Compound, Symmetry, System, Method, Mean atomic volume [Å3/atom], expt.
Rb2AuLiSe2, C2/m, -, PET-OMAD-S (machine-learned potential), 34.0, -
Mo₂RhCo, #47, uniaxially strained by +1.2% along [001], HSE06 hybrid DFT, 13.5, -
Ta₈Pd, #139, pressurized to 3 GPa, GGA-PBEsol, 17.1, -
beta-zirconium monosilicide, -, -, DFT-LDA, 16.9, volume 17.49 Å³/atom (diffraction)